Simulation summary

## ZnNi2Ga in P4/mmm
TM results
average volume per atom: 12 A^3/atom

## NiTeSe in P3m1
PBEsol results
ab-plane electron-phonon resistivity at room temperature: 19.84 μΩ·cm
phonon resistivity ρph parallel to c at room temperature: 22.54 μΩ·cm
electron-phonon coupling strength λ: 0.444
electronic mean free path at room temperature: 7.224 nm

## In1 Sb1 Sn1 in P3m1, [0001] axis strained uniaxially by +1.5%
OFR2 results
near-Fermi-level density of states (DOS, window half-width ≈ 0.2 eV): 0.386 states/eV per atom
Fermi velocity averaged over the Fermi surface: 8.988 10⁵ m/s
longitudinal stress in uniaxial tension (+) or compression (−): 0.475 GPa

## Co2 Zn1 Zr1 in I4/mmm, same cell size and shape as VCo2Zn
r2SCAN results
minimum optical phonon frequency ω_min at the Γ point (imaginary modes negative): 266.2 1/cm

## L12 Ni3Co
HISS results
magnetization M: 1.0 μ_B/atom
measured: Co0.25Ni0.75 (alloy, Fm-3m): saturation moment per atom 0.89 μB

## Mo1 Re1 S1 Se3 in P3m1
LDA results
near-Fermi-level density of states (DOS, window half-width ≈ 0.2 eV): 0.584 states/eV per atom

## Ni2 Si2 Y1 in I4/mmm
r²SCAN+SOC results
average volume per atom: 15 A^3/atom
measured: volume 14.97 Å³/atom (diffraction)

## Lu2ZrN3 in P-3m1
r²SCAN+SOC results
E_form: -2.1 eV per atom

## Cl6 Li1 Rb1 Sn1 in P312, (0001)-plane biaxial strain: +1.6%, cell clamped out of plane
PET-OMat-S+D3(BJ) (machine-learned potential) results
strain energy: 1.884 meV/atom
avg. in-plane stress (+ = tension): 0.618 GPa

## In2STe2 in I41md
r2SCAN results
average volume per atom: 41 A^3/atom

## Nb2 Pd3 in Immm
PBEsol results
minimum optical phonon frequency ω_min at the Γ point (imaginary modes negative): 90.61 1/cm

## Mg2 S3 Se1 Zn2 in Pm, [010] axis strained uniaxially by -0.8%
PBEsol+D3(BJ) results
calculated lowest direct band-gap energy E_dir: 2.290 eV

## In3 Sb2 in P-3m1
r²SCAN+SOC results
near-Fermi-level density of states (DOS, window half-width ≈ 0.2 eV): 0.341 states/eV per atom

## Sr3V2O8 in R-3m
HSE06 results
calculated energy band gap: 5.3 eV
measured: band gap 3.75 eV (powder, UV-vis diffuse reflectance)

## Ag1 Au3 Cu2 in P4/mmm
PBEsol results
E_form: -0.1 eV per atom

## Na6 O1 Te2 in P-3m1
HSE06 results
calculated energy band gap: 2.2 eV

## Pb2 S4 Si1 in Ama2
HSE06 results
average volume per atom: 25 A^3/atom
measured: Pb2 S4 Si1 (P21/c): volume 24.43 Å³/atom (diffraction)

## Al1 Bi1 In1 P1 in Pmc21
PET-OMat-S (machine-learned potential) results
E_form: -0.1 eV per atom

## Rb2NaInI4 in P2/m, -1.5% biaxial strain in the (100) plane
r2SCAN results
strain energy: 1.002 meV/atom
avg. in-plane stress (+ = tension): -0.244 GPa

## Mg4ZnO5 in I4/mmm, +2.4% biaxial strain in the (001) plane
PET-OMat-S+D3(BJ) (machine-learned potential) results
isotropic average of the lattice thermal conductivity tensor at room temperature: 13.16 W m⁻¹ K⁻¹
κ_lat ⊥ c at room temperature: 14.02 W m⁻¹ K⁻¹
isotopically pure lattice thermal conductivity κ_pure at room temperature, averaged over x, y and z: 13.52 W m⁻¹ K⁻¹

## Al4 As3 B1 Sb2 in Cm, same cell size and shape as Ga4BAs3Sb2
r2SCAN results
calculated energy band gap: 0.9 eV

## Cd6 Se3 Te4 Zn1 in R3m
TM results
remark: doubtful: it includes the strain energy of another functional's geometry
E_form: -0.4 eV per atom

## F8 Sr1 Y2 in C2/m, [001] axis strained uniaxially by -0.5%
r2SCAN results
strain energy: 0.145 meV/atom
longitudinal stress in uniaxial tension (+) or compression (−): -0.708 GPa

## YNaO2 in C2/m
MACE-MPA-0 (machine-learned potential) results
average volume per atom: 14 A^3/atom
measured: YNaO2 (C2/c): volume 13.62 Å³/atom (diffraction)